First-principles data

Nb3W2Mo3 (Immm) was studied in DFT (r2SCAN), where its lattice constant a equals 3.202 Å, its lattice constant b equals 4.515 Å, its lattice constant c equals 18.24 Å, its density equals 11.77 g/cm³, its mean distance to the nearest neighbour equals 2.735 Å and its shortest distance from Nb to its first shell of neighbours equals 2.768 Å.
Within DFT (r2SCAN), Ba3Ge2Si2 (Immm) (at 1.5 GPa) is found to have a lattice constant a of 4.137 Å, a lattice constant b of 5.041 Å, a lattice constant c of 19.04 Å, a density of 5.131 g/cm³, a mean distance to the nearest neighbour of 2.856 Å and a shortest distance from Si to its first shell of neighbours of 2.396 Å.
BaNiF6 (R-3m) was studied in hybrid DFT (HSE06), where its lattice constant a equals 7.363 Å, its lattice constant c equals 7.006 Å, its density equals 4.695 g/cm³, its mean distance to the nearest neighbour equals 1.904 Å, its shortest distance from Ba to its first shell of neighbours equals 2.830 Å and its longest distance from Ba to its first shell of neighbours equals 2.831 Å.
CdNa2Se4Si (I-42m) was studied in hybrid DFT (HSE06), where its lattice constant a equals 5.791 Å, its lattice constant c equals 13.42 Å, its density equals 3.706 g/cm³ and its mean distance to the nearest neighbour equals 2.470 Å.
Mo3S4 (R-3) was studied in DFT (r2SCAN), where its lattice constant a equals 9.242 Å, its lattice constant c equals 10.96 Å, its density equals 5.115 g/cm³, its mean distance to the nearest neighbour equals 2.421 Å, its shortest distance from S to its first shell of neighbours equals 2.416 Å and its longest distance from S to its first shell of neighbours equals 2.451 Å. Measurements on Mo3S4 (R-3) find a = 9.2, c = 10.88 Å (diffraction) and a density of 5.2 g/cm³ (X-ray density from lattice parameters).
Mo3S4Se2 (Cm) (at 2 GPa) was studied in HSE06+D3, where its lattice constant a equals 15.24 Å, its lattice constant b equals 3.163 Å, its lattice constant c equals 7.105 Å, its density equals 6.016 g/cm³, its mean distance to the nearest neighbour equals 2.401 Å and its shortest distance from Se to its first shell of neighbours equals 2.493 Å.
MoS8Ti2Zr (P2/m) (-0.75% uniaxial strain along [100]) was studied in rVV10, where its lattice constant a equals 5.984 Å, its lattice constant b equals 3.469 Å, its lattice constant c equals 11.58 Å, its density equals 3.726 g/cm³, its mean distance to the nearest neighbour equals 2.464 Å and its shortest distance from S to its first shell of neighbours equals 2.445 Å.
TaNb2Cr2N5 (Imm2) was studied in DFT (r2SCAN), where its lattice constant a equals 3.046 Å, its lattice constant b equals 4.280 Å, its lattice constant c equals 15.47 Å, its density equals 8.904 g/cm³, its mean distance to the nearest neighbour equals 2.129 Å and its shortest distance from Cr to its first shell of neighbours equals 2.106 Å.
Within DFT-PBEsol, Cd2Eu (Imma) is found to have a lattice constant a of 5.024 Å, a lattice constant b of 6.850 Å, a lattice constant c of 8.697 Å, a density of 8.362 g/cm³ and a mean distance to the nearest neighbour of 3.054 Å.
Within hybrid DFT (HSE06), gamma-MgH2 (Pbcn) is found to have a lattice constant a of 4.471 Å, a lattice constant b of 5.396 Å, a lattice constant c of 4.892 Å, a density of 1.481 g/cm³, a mean distance to the nearest neighbour of 1.903 Å and a shortest distance from H to its first shell of neighbours of 1.903 Å. When it is measured, a = 4.521, b = 5.438, c = 4.934 Å (295 K, powder diffraction, on the paper's own axes). When MgH2 (tetragonal, P42/mnm) is measured, the density is 1.45 g/cm³ (298 K).
LiNb2O12Sr4Ta (I4/mmm) was studied in hybrid DFT (HSE06), where its lattice constant a equals 8.029 Å, its lattice constant c equals 8.045 Å, its density equals 5.867 g/cm³ and its mean distance to the nearest neighbour equals 2.128 Å.
C12H16CdN2O8 (C2/m) (at 6 GPa) was studied in r²SCAN+D3(BJ), where its lattice constant a equals 13.29 Å, its lattice constant b equals 6.077 Å, its lattice constant c equals 8.391 Å, its density equals 2.329 g/cm³, its mean distance to the nearest neighbour equals 1.134 Å and its shortest distance from C to its first shell of neighbours equals 1.075 Å.
Within DFT (r2SCAN), double perovskite Ba2FeMoO6 (Fm-3m) is found to have a lattice constant a of 8.069 Å, a density of 6.606 g/cm³ and a mean distance to the nearest neighbour of 2.147 Å. In the lab, it shows a = 8.06 Å (double perovskite).
Al2TaZn (P4/mmm) was studied in DFT (r2SCAN), where its lattice constant a equals 3.972 Å, its lattice constant c equals 3.862 Å, its density equals 8.182 g/cm³ and its mean distance to the nearest neighbour equals 2.770 Å.
Within DFT (r2SCAN), MgPb2S5Sn2 (R3m) is found to have a lattice constant a of 4.061 Å, a lattice constant c of 50.48 Å, a density of 5.779 g/cm³, a mean distance to the nearest neighbour of 2.848 Å, a shortest distance from S to its first shell of neighbours of 2.699 Å and a longest distance from S to its first shell of neighbours of 2.999 Å.
Within DFT-PBEsol, BaFeP2Pt (F222) (-1.5% uniaxial strain along [110]) is found to have a lattice constant a of 5.566 Å, a lattice constant b of 5.479 Å, a lattice constant c of 12.37 Å, a density of 7.929 g/cm³, a mean distance to the nearest neighbour of 2.513 Å and a shortest distance from Ba to its first shell of neighbours of 3.305 Å.